Computed values

crystal & symmetry & system & experimental value & functional & remark & result \\
\hline
ordered Sr₀.₅Ca₀.₅Cd₂Bi₂ & P2/m, #10 & (001) in-plane biaxial strain of +3% & - & PBE+D3(BJ) & doubtful: the average over energy may be far from the value at the Fermi level itself, and can even change the other way & density of electronic states g(E) within roughly 0.2 eV on either side of the Fermi level 0.050 states/eV per atom \\
ordered GeSe₁.₅S₀.₅ & - & nanosheet, at the lattice parameters of Sn₂Se₃S & - & DFT-HSE06 & - & ionization potential (IP) 6.81 eV \\
ordered Sn₀.₅Ge₀.₂₅Si₀.₂₅ & R3m, #160 & - & - & DFT-r2SCAN & - & cell length a 4.271 Å; cell parameter along the c axis 21.34 Å; density ρ 4.996 g cm⁻³; avg. NN distance rNN 2.590 Å \\
t-hafnia & - & - & HfO2 (P21/c): shear modulus 109.2 GPa (powder, sonic resonance at room temperature); HfO2 (monoclinic, P21/c): Young's modulus 240 GPa (298 K) & AM05 & - & shear modulus (VRH average) 74.65 GPa; E_VRH 200.3 GPa; C11 401.1 GPa; C12 241.7 GPa; C13 79.10 GPa \\
lanthanum scandate (LaScO₃) & C2/m, #12 & - & - & DFT-PBE & - & mean bond length between the Sc site and its 4 nearest neighbours 2.072 Å \\
intermetallic AgCuAl & Imm2, #44 & at the lattice parameters of NiCuAl & - & DFT-PBE & - & avg. NN distance rNN 2.495 Å; mean bond length between the Ag site and its 12 nearest neighbours 2.610 Å \\
Mg7ZnO8 & P2/m & - & - & PBE+D3(BJ) & - & average volume per atom 9.5 A^3/atom \\
ordered Ba₀.₅Sr₀.₅Hf₀.₅Ti₀.₅O₃ & F-43m, #216 & (001) in-plane biaxial strain of -1.6% & - & DFT-PBEsol & - & average volume per atom 12.9 A^3/atom \\
ordered FeGe₀.₂₅Si₀.₇₅ & R3, #146 & - & - & DFT (LDA) & - & average volume per atom 10.8 A^3/atom \\
intermetallic LiPdSn₂ & Fm-3m, #225 & at the lattice parameters of LiPdGa₂ & - & DFT-PBEsol & without LO-TO splitting & ω_max(Γ) 403 cm-1 \\
iron cobalt boride FeCoB₂ & P2₁/m, #11 & (100) in-plane biaxial strain of -3% & - & DFT-PBEsol & - & cell length a 4.042 Å; length of lattice vector b 2.912 Å; cell parameter along the c axis 5.026 Å; density ρ 7.657 g cm⁻³; avg. NN distance rNN 1.924 Å; min. Co–1NN distance 2.049 Å \\
tungsten titanium vanadium selenide WTi₂VSe₈ & Cmm2, #35 & - & - & DFT-r2SCAN & - & density of electronic states g(E) within roughly 0.4 eV on either side of the Fermi level 0.502 states/eV per atom; spin polarization near the Fermi level 53.10 %; highest spin magnetic moment among all atomic sites 1.922 Bohr magnetons \\
ω-tungsten diboride & - & - & - & DFT-PBE & - & E_f -0.34 eV atom⁻¹ \\
BAl₂As₂Sb & Cm, #8 & - & - & MACE-MPA-0+D3(BJ) (machine-learned potential) & - & E_f -0.01 eV atom⁻¹ \\
hexagonal gadolinia & - & - & Gd2O3 (phase not stated): density 7.41 g/cm³ (theoretical density) & DFT-PBE & - & cell length a 3.743 Å; cell parameter along the c axis 5.960 Å; density ρ 8.322 g cm⁻³; avg. NN distance rNN 2.325 Å \\
ordered Hf₀.₂₅Zr₀.₇₅O₂ & Amm2, #38 & - & - & DFT-PBE & - & calculated smallest direct gap 4.270 eV \\
molybdenum disulphide (MoS₂) & - & nanosheet, uniaxial strain of +1% in the sheet plane, transverse to the shortest primitive vector & - & REBO (force field) & without LO-TO splitting & ω_max(Γ) 502 cm-1 \\
face-centered cubic ruthenium metal & - & - & - & DFT-PBE & - & density of electronic states g(E) within roughly 0.2 eV on either side of the Fermi level 1.105 states/eV per atom; average Fermi velocity 6.733 10⁵ m/s \\
ilmenite zinc metastannate & - & biaxially strained by +3% in the (0001) plane, cell otherwise fixed & - & PET-OMat-S (machine-learned potential) & without LO-TO splitting & ω_max(Γ) 538 cm-1 \\
Ga4AlP5 & Imm2 & -3.6% biaxial strain in the (001) plane & - & GFN1-xTB (tight binding) & - & average volume per atom 21.4 A^3/atom \\
4H-cadmium(II) iodide & - & - & band gap 3.47 eV (an indirect gap, at an unstated temperature, from the absorption edge) & WC & - & calculated bandgap energy 2.08 eV \\
ordered Al₂Se₁.₅Te₁.₅ & P2/m, #10 & - & - & r²SCAN+rVV10 & - & density of electronic states g(E) within roughly 0.2 eV on either side of the Fermi level 0.107 states/eV per atom \\
ordered W₀.₅Mo₀.₅S₂ & P-6m2, #187 & - & - & LDA+SOC & without LO-TO splitting & ω_max(Γ) 473 cm-1 \\
ordered Ge₀.₂₅Si₀.₇₅ & R3m, #160 & - & - & DFT-PBE & - & average volume per atom 21.3 A^3/atom \\